DFT (PBEsol) predicts that tetragonal Ga5P4Sb (I-4) has a calculated largest gap near EF of 1.276 eV and a calculated energy separation between the highest filled and lowest empty states of 1.276 eV.

HSE06 hybrid DFT predicts that a calcium dopant on a gallium site in h-GaTe (1/16 substitution) has a calculated largest gap near EF of 0.600 eV and a calculated energy separation between the highest filled and lowest empty states of 0.000 eV. In experiments on GaTe (P63/mmc), the smallest direct gap is 1.45 eV (film, optical transmission).

HSE06 hybrid DFT gives Y2Sc3AlN6 (C2) a calculated largest gap near EF of 1.362 eV and a calculated energy separation between the highest filled and lowest empty states of 1.362 eV.

HISS+SOC gives a neutral sulfur vacancy defect (2-fold site) in monoclinic Sn2Tl2S3 (C2/c) (28-atom supercell) a calculated largest gap near EF of 0.592 eV and a calculated energy separation between the highest filled and lowest empty states of 0.592 eV.

HISS gives a neutral S vacancy (next to 3 Ga) in AgGa2S3I (P1) (35-atom cell) a calculated largest gap near EF of 1.930 eV and a calculated energy separation between the highest filled and lowest empty states of 1.930 eV.

r2SCANh gives a platinum dopant on a nickel site in tetragonal Ni2GeO4 (I4_1/amd) (1/8 substitution) a calculated largest gap near EF of 1.635 eV, a calculated energy separation between the highest filled and lowest empty states of 1.635 eV, a total magnetization of the cell of 14 Bohr magnetons and a maximum site-projected spin moment of 1.714 Bohr magnetons.

PBEsol+D3(BJ) gives monoclinic Zn6MgO7 (Cm) a calculated largest gap near EF of 0.888 eV and a calculated energy separation between the highest filled and lowest empty states of 0.888 eV.

GW (G0W0 from r2SCAN) predicts that monoclinic TiYSi2O7 (C2) has a calculated largest gap near EF of 3.447 eV and a calculated energy separation between the highest filled and lowest empty states of 3.413 eV.

r2SCAN50 gives MgGa2SnO6 (R3) a calculated largest gap near EF of 7.756 eV and a calculated energy separation between the highest filled and lowest empty states of 7.756 eV.

DFT-LDA gives a selenium dopant on a sulfur site (site 5 of 6) in monoclinic ZnCd2S3 (Cm) (1/18 substitution) a calculated largest gap near EF of 0.997 eV and a calculated energy separation between the highest filled and lowest empty states of 0.997 eV.

HSE06 hybrid DFT predicts that a platinum dopant on an iron site in R-phase FeBiO3 (1/8 substitution) has a calculated largest gap near EF of 1.912 eV, a calculated energy separation between the highest filled and lowest empty states of 0.000 eV, a total magnetization of the cell of 4 Bohr magnetons and a maximum site-projected spin moment of 4.122 Bohr magnetons.

HSE06+D3(BJ) gives trigonal Zr2Hf2S7Se (P3m1) a calculated largest gap near EF of 1.057 eV and a calculated energy separation between the highest filled and lowest empty states of 1.057 eV.

HSE06 hybrid DFT gives a neutral H interstitial in AgVF6 (C2/m) (32-atom cell) (remark: doubtful) a calculated largest gap near EF of 1.164 eV.

HSE06 hybrid DFT gives neutral interstitial calcium in rhombohedral CaSrNI (R3m) (28-atom supercell) (remark: doubtful: the moment doesn't fit the electron count, so bands are partly filled on this k-mesh) a calculated largest gap near EF of 1.951 eV, a calculated energy separation between the highest filled and lowest empty states of 0.000 eV, a total magnetization of the cell of 1.75 Bohr magnetons and a maximum site-projected spin moment of 0.215 Bohr magnetons.

B3PW91 predicts that tetragonal MoLa2O6 (I4_1/acd) has a calculated largest gap near EF of 4.331 eV and a calculated energy separation between the highest filled and lowest empty states of 4.331 eV. As measured, MoLa2O6 (I41/acd) has an optical gap of 3.65 eV (at an unstated temperature, by reflection spectroscopy, on a powder).

r2SCAN+D3(BJ) predicts that a selenium dopant on a tellurium site in monoclinic AlCsTe2 (C2/c) (1/24 substitution) has a calculated largest gap near EF of 2.487 eV and a calculated energy separation between the highest filled and lowest empty states of 2.487 eV.

DD-RSH-CAM predicts that X1-Lu2SiO5 has a calculated largest gap near EF of 8.120 eV and a calculated energy separation between the highest filled and lowest empty states of 8.120 eV. Measurements on Lu2SiO5 (C2/c) find an optical gap of 6.6 eV (8 K).

DFT (PBEsol) predicts that an oxygen dopant on a sulfur site (site 3 of 3) in wurtz-stannite GaCd2AgS4 (1/16 substitution) has a calculated largest gap near EF of 0.940 eV and a calculated energy separation between the highest filled and lowest empty states of 0.940 eV. Experimentally, undoped GaCd2AgS4 (Pmn21) has a band gap of 2.28 eV (single crystal, 297 K, optical absorption edge).

HSE06 hybrid DFT predicts that a cobalt dopant on an iron site in monoclinic FeAsO4 (C2) (1/4 substitution) (remark: doubtful) has a calculated largest gap near EF of 3.361 eV.

mTASK predicts that a neutral gallium vacancy defect (site 2 of 2) in monoclinic Al4Ga3InAs8 (C2) (32-atom supercell) has a calculated largest gap near EF of 1.446 eV and a calculated energy separation between the highest filled and lowest empty states of 0.000 eV.

revPBE0 gives a neutral gallium-on-scandium antisite (site 1 of 2) in monoclinic GaSc2Y3N6 (Cm) (36-atom supercell) a calculated largest gap near EF of 2.632 eV and a calculated energy separation between the highest filled and lowest empty states of 2.632 eV.

DD-PBE0 predicts that Cs3YF6 (P-1) has a calculated largest gap near EF of 11.26 eV and a calculated energy separation between the highest filled and lowest empty states of 11.26 eV.

r2SCAN meta-GGA predicts that a chlorine dopant on a fluorine site in cubic MnCaCs2F6 (Fm-3m) (1/18 substitution) has a calculated largest gap near EF of 4.135 eV and a calculated energy separation between the highest filled and lowest empty states of 4.135 eV.

HSE06 hybrid DFT gives a sodium dopant on a germanium site (site 2 of 2) in α-Ge3N4 (1/12 substitution) a calculated largest gap near EF of 1.192 eV, a calculated energy separation between the highest filled and lowest empty states of 1.192 eV, a total magnetization of the cell of 3 Bohr magnetons and a maximum site-projected spin moment of 0.661 Bohr magnetons.